First-principles data

Q: What does DFT-r2SCAN give for KBr₃ (Pbca)?
A: The electronic permittivity by r2SCAN is 3.49.

Q: What does DD-r2SCANH with spin-orbit coupling give for Cu₄TiSe₄ (P4̄3m)?
A: The computed band gap is 2.05 eV.
As measured, it has a smallest direct gap of 1.35 eV (cubic, Cu-disordered, powder, UV-Vis spectrophotometry).